Computed values

When InAlP2 (P-4m2) is calculated with MACE-MPA-0 (machine-learned potential), the volume per atom is 23 Å^3/atom. When NbW2Ta (P2/m) (-2.4% biaxial strain in the (001) plane) is calculated with DFT-LDA, the calculated VBM–CBM gap is 0.0 eV. As measured, Ta (Im-3m) has a volume of 18.06 Å³/atom (diffraction). When bcc Ta is calculated with DFT-LDA, the volume per atom is 17 Å^3/atom. In the lab, Si (Ia-3) shows a bulk modulus of 117 GPa (Si-III (bc8), pressure derivative fixed at 5, compression). We ran r²SCAN+rVV10 on Si-III and found that its bulk modulus is 94 GPa. When CaF2-type NiSi2 is calculated with r2SCAN meta-GGA, the density of electronic states g(E) within roughly 0.2 eV on either side of the Fermi level is 0.272 states/eV per atom and the ⟨vF⟩ is 6.741 10⁵ m/s. We ran DFT (PBEsol) on tetragonal perovskite SnSrO3 (uniaxial [001] strain of +2.25%) and found that its mean ε_trans is -0.636 %. When TiMgO3 (R-3, rhombohedral) (with the lattice vectors of MgSiO3) is calculated with MACE-MPA-0 (machine-learned potential), the stiffness matrix element C44 is 119.1 GPa. We ran PBE0@PBE on GeZnO2 (Pmn21, orthorhombic) and found that its calculated VBM–CBM gap is 3.7 eV. When NbCrN2 (P-6m2, hexagonal) is calculated with DFT (PBEsol) (remark: not the ground state), the density of electronic states g(E) within roughly 0.2 eV on either side of the Fermi level is 0.555 states/eV per atom, the ⟨vF⟩ is 2.384 10⁵ m/s, the spin polarisation near the Fermi level is 25.06 % and the highest spin magnetic moment among all atomic sites is 1.083 Bohr magnetons. When VTiO4 (Pc, monoclinic) (biaxial ε∥ = +3%, (010) plane) is calculated with PW91, the density of electronic states g(E) within roughly 0.4 eV on either side of the Fermi level is 0.320 states/eV per atom and the highest spin magnetic moment among all atomic sites is 0.953 Bohr magnetons. We ran DFT (PBEsol) on ordered Hf0.5Zr0.25Ti0.25S2 (I-4, tetragonal) (remark: doubtful) and found that its conduction-band effective mass is 0.41 m₀. We ran MACE-MPA-0 (machine-learned potential) on ordered Ba0.5Sr0.5Zr0.5Ti0.5O3 (Pmmm, orthorhombic) and found that its bulk modulus is 157 GPa.